413 MAX phase AlN3Ti4
functional: rev-vdW-DF2
unit-cell edge length a: 2.979 Å
lattice parameter c: 23.364 Å
lab value: a = 2.99, c = 23.37 Å

Pb3Bi(PO4)3 (space group Cc)
functional: BLYP
unit-cell edge length a: 10.747 Å
b: 15.181 Å
lattice parameter c: 9.290 Å
unit-cell angle β: 125.31 °

MgNi3C (space group Pm-3m)
functional: BLYP
unit-cell edge length a: 3.867 Å
lab value: a = 3.812 Å (cubic anti-perovskite)

MgCu2-type NdPt2
functional: DFT (r2SCAN)
unit-cell edge length a: 7.754 Å
lab value: a = 7.694 Å (diffraction)

P2S8Zn3 (space group P-4n2)
functional: DFT (PBEsol)
unit-cell edge length a: 7.720 Å
lattice parameter c: 9.049 Å
lab value: a = 7.823, c = 9.053 Å (diffraction)

AgI2O8V (space group Pccn)
functional: r2SCAN+D4
unit-cell edge length a: 10.683 Å
b: 17.376 Å
lattice parameter c: 14.086 Å

Al4B14Ba6O33 (space group P-1)
functional: LAK
unit-cell edge length a: 7.052 Å
b: 13.981 Å
lattice parameter c: 14.831 Å
angle between the b and c axes: 86.70 °
unit-cell angle β: 88.91 °
γ: 83.50 °

RbCuZrSe3 (space group Cmcm)
functional: r2SCANh
unit-cell edge length a: 3.913 Å
b: 15.305 Å
lattice parameter c: 10.220 Å
lab value: a = 3.895 Å (single crystal, 293 K, single-crystal X-ray diffraction, on the paper's own axes)

Rh3Ti (space group Pm-3m)
functional: HSE06+D3
unit-cell edge length a: 3.752 Å
lab value: a = 3.823 Å (AuCu3 type, alloys with 73 to 80 at.% Rh)

Cu2S4SnTl2 (space group Ibam)
functional: DFT (PBEsol)
unit-cell edge length a: 5.196 Å
b: 11.339 Å
lattice parameter c: 13.391 Å
lab value: a = 5.379, b = 11.268, c = 13.413 Å (175 K, diffraction, on the paper's own axes)

A15 Nb3Pb (space group Pm-3n)
functional: r2SCAN0
unit-cell edge length a: 5.322 Å
lab value: a = 5.27 Å (Cr3Si type)

geikielite (magnesium metatitanate)
functional: MS2
unit-cell edge length a: 5.051 Å
lattice parameter c: 13.846 Å
lab value: a = 5.054, c = 13.898 Å (geikielite, ilmenite type, 299 K, X-ray diffraction)